First-principles data

| Formula | Space group | Case | Theory | Calculated VBM–CBM gap [eV] | measured |
|---|---|---|---|---|---|
| Sn₂Cu₂Sr | C2/m | +1% [001] uniaxial strain | r2SCAN-L | 0.00 | - |
| GaPt₂Zr₂Sb | I-42d | under 2 GPa | DFT-HSE06 | 1.45 | - |
| YBa₂AsO₆ | Fm-3m | - | DFT-HSE06 | 5.35 | - |
| ZnCaLi₂Rb₂Se₄ | C222 | - | PBEsol+D3(BJ) | 2.24 | - |
| CsCuO2 | Cmcm | - | PBEsol+D3(BJ) | 0.75 | - |
| KYNa₂I₅Br | P1 | in the unit cell of Na₂YAgI₅Br | revM06 | 6.10 | - |
| rhombohedral BN | - | uniaxially strained by +3% along [11-20], zero transverse strain | TPSSh | 4.85 | unstrained BN (3-layer polytype, R3m): optical gap 5.95 eV (8 K, micro-photoluminescence) |
| rhombohedral perovskite NbKO₃ | - | (11-20) biaxial strain, ε = +0.8% | GLLB-SC | 4.54 | - |